Computed values

BaSr2MgGe2O8 [P-3m1, trigonal] / r²SCANh / theoretical smallest direct gap 5.321 eV
BFO [P4mm, tetragonal], (001) in-plane biaxial strain of +0.8% / vdW-DF / largest spin moment on one atom 3.716 μB; vs experimental value: unstrained BiFeO3 (rhombohedrally distorted perovskite, R3c): ordered moment 4.11 μB (single crystal, for Fe)